Computed values

Q: What does BEEF-vdW give for TlPbBr3 (space group R3c)?
A: The volume per atom is 41.3 Å³/atom.

Q: What does HSE06 give for MgCuTeF (space group P4/nmm)?
A: The volume per atom is 16.8 Å³/atom.

Q: What does HISS give for Sn2Bi2Te5 (space group Cm)?
A: The volume per atom is 35.2 Å³/atom.

Q: What does vdW-DF2 give for Sr2Pd2FeRuGe4 (space group C222) (remark: doubtful)?
A: The volume per atom is 21.5 Å³/atom.

Task: estimate the vdW-DF3-opt2 result for NaAgIn2S4 (space group I-4).
Answer: volume per atom 25.6 Å³/atom

Task: estimate the LDA result for SeO2 (space group Aea2).
Answer: volume per atom 12.6 Å³/atom
In the lab, SeO2 (P42/mbc) shows a volume of 14.65 Å³/atom (173 K, diffraction).

Q: What does r2SCAN give for Ca2SiF8 (space group C2/m)?
A: The volume per atom is 12.3 Å³/atom.

Q: What does PBEsol give for ZnCd3S2Se2 (space group Cm)?
A: The volume per atom is 24.9 Å³/atom.

Task: estimate the PBEsol result for Pb4CdTe3Se2 (space group C2/m).
Answer: volume per atom 30.2 Å³/atom

Task: estimate the PBEsol result for MnAl (space group Pm-3m) ((110) in-plane biaxial strain of -1.6%).
Answer: volume per atom 12.1 Å³/atom

Q: What does SevenNet-l3i5 (machine-learned potential) give for NiAsTe (space group Pmn2_1)?
A: The volume per atom is 19.5 Å³/atom.

Task: estimate the PBEsol result for rock-salt ZnO (space group Fm-3m) (-0.75% uniaxial strain along [001]).
Answer: volume per atom 9.7 Å³/atom
As measured, unstrained ZnO (P63mc) has a volume of 11.90 Å³/atom (293 K, diffraction).